Simulation summary

| Formula | Space group | Method | Bulk modulus [GPa] | experiment |
|---|---|---|---|---|
| MgTa2O6 | C2/m | DFT (r2SCAN) | 123 | MgTa2O6 (P42/mnm): bulk modulus = 205.8 GPa (powder, high-pressure synchrotron X-ray diffraction) |
| LiLaSn2O6 | R3 | SevenNet-0+D3(BJ) (machine-learned potential) | 130 | - |
| In4GaP3As2 | R3m, no. 160 | DFT-PBEsol | 64 | - |
| Ca2AuSn | P4/mmm, no. 123 | DFT-PBEsol | 50 | - |
| Hf2WIn | P4/mmm, no. 123 | hybrid DFT (HSE06) | 138 | - |
| CaSc2O4 | Fd-3m | DFT-PBEsol | 144 | - |
| Na2In2Se3Te | C2, no. 5 | DFT-PBEsol | 22 | - |
| Hf2InN2 | P2/m | rVV10 | 76 | - |
| MgPt6Pd | Fm-3m, no. 225 | PET-OMAD-S (machine-learned potential) | 235 | - |
| Fr3Cs3H2F4 | C2/m, no. 12 | PET-MAD-S 1.6 (machine-learned potential) | 18 | - |
| MnZn3O4 | P-43m, no. 215 | PET-OMat-S (machine-learned potential) | 120 | - |
| V2Pd3 | I4/mmm, no. 139 | DFT-PBEsol | 214 | - |
| W3Rh | Pm-3m | AM05 | 323 | - |
| W3B2 | P4/mbm, no. 127 | DFT-PBEsol | 350 | - |
| K4Pt2SeS3 | C2, no. 5 | DFT-PBEsol | 37 | - |
| BaSrPt2Ge6 | Amm2, no. 38 | DFT-PBEsol | 88 | - |
| Ge4SSeTe2 | R3m | rev-vdW-DF2 | 38 | - |
| Tl3TaTe4 | I-43m, no. 217 | DFT (LDA) | 28 | - |
| Ta5Nb3AlGaGe2 | P1, no. 1 | PET-MAD-S 1.6 (machine-learned potential) | 175 | - |
| KCdSb | P63/mmc, no. 194 | DFT-PBEsol | 24 | - |
| Ru3NiSi2 | P-4m2, no. 115 | hybrid DFT (HSE06) | 227 | - |
| Hf3Zr | P-6m2, no. 187 | DFT-PBEsol | 110 | - |
| Cu2NiZrO4 | P2/m, no. 10 | PET-OMat-S (machine-learned potential) | 129 | - |
| ScPdSn | F-43m, no. 216 | MACE-MPA-0 (machine-learned potential) | 77 | - |
| PdSnS2 | R-3m, no. 166 | DFT-PBEsol | 95 | - |
| zinc-blende beryllium selenide | - | AFQMC | 80 | bulk modulus = 92.2 GPa (zinc blende (B3), powder, 300 K) |
| Zr4TeSe3 | I4mm, no. 107 | rVV10 | 55 | - |
| AuRhO2 | R-3m, no. 166 | DFT (r2SCAN) | 189 | - |
| Mg3Pt2Au | P4/mmm, no. 123 | AM05 | 118 | - |
| YTaN2 | P63/mmc, no. 194 | MACE-MPA-0 (machine-learned potential) | 268 | - |
| MoWV8 | P-1, no. 2 | DFT-PBEsol | 215 | - |
| AgBiSBr2 | Cmcm | DFT-PBEsol | 46 | - |